DFT results

CdI2-type HfS$_{2}$, +2.25% [1$\bar{1}$00]/[11$\bar{2}$0] shear strain by PBE+D3(BJ) (remark: without LO-TO splitting) => highest Γ-point phonon frequency 333 cm⁻¹; vs experiment: unstrained HfS2 (1T, P-3m1): highest zone-centre phonon = 340.2 cm⁻¹ (300 K, Raman scattering)
PbCs$_{2}$GeO$_{4}$ (No. 5) by SevenNet-0+D3(BJ) (machine-learned potential) (remark: without LO-TO splitting) => highest Γ-point phonon frequency 645 cm⁻¹